Computed values

MACE-MPA-0 (machine-learned potential) predicts that cubic copper palladium phosphide (CuPdP) in #216 has a volume per atom of 15 Å³/atom.
PBEsol gives GeSiCSn in P3m1 (at 15 GPa) a volume per atom of 16 Å³/atom.
HSE06 gives trigonal zirconium manganese oxide (ZrMn$_{2}$O$_{6}$) in #162 (pressurized to 2.5 GPa) (remark: not the ground state) a volume per atom of 10 Å³/atom.
rev-vdW-DF2 predicts that orthorhombic Pd-Ni-Au-In compound PdNiAuIn in #47 ((001)-plane biaxial strain: -1%) has a volume per atom of 16 Å³/atom.
HSE12s gives tetragonal tin silicide (Sn$_{3}$Si$_{7}$) in #119 ((001)-plane biaxial strain: -1%) a volume per atom of 24 Å³/atom.
rVV10 predicts that trigonal TiReS$_{3}$Se in #156 has a volume per atom of 20 Å³/atom.
LDA predicts that rhombohedral BaMgS$_{2}$O$_{8}$ in #148 has a volume per atom of 12 Å³/atom.
AM05 gives monoclinic RbCsAg$_{2}$Au$_{2}$P$_{2}$ in #5 a volume per atom of 32 Å³/atom.
PET-OMat-S (machine-learned potential) gives hexagonal Ca-Bi compound CaBi in #194 ((0001)-plane biaxial strain: -0.8%) a volume per atom of 35 Å³/atom.
r2SCAN+rVV10 predicts that tetragonal indium gallium telluride (InGaTe$_{2}$) in #123 has a volume per atom of 28 Å³/atom.
rigid-ion Morse (force field) predicts that ZrO2 in Pca21 has a volume per atom of 11 Å³/atom. Measurements on it find a volume of 11.28 Å³/atom (diffraction).
TM predicts that tetragonal Fe-Pb compound FePb$_{2}$ in #140 has a volume per atom of 21 Å³/atom.
HSEsol gives rock-salt zirconium(IV) carbide in #225 (ε_[111] = +1%, uniaxial) a volume per atom of 13 Å³/atom. In the lab, unstrained ZrC (Fm-3m) shows a volume of 12.98 Å³/atom (298 K, diffraction).
r2SCAN+rVV10 predicts that cubic titanium ruthenium iron germanide (TiRuFeGe) in #216 has a volume per atom of 13 Å³/atom.
PBEsol predicts that TiNbGaC in P-6m2 has a volume per atom of 14 Å³/atom.
SOGGA gives Cd2Hg2Se3Te in R3m a volume per atom of 30 Å³/atom.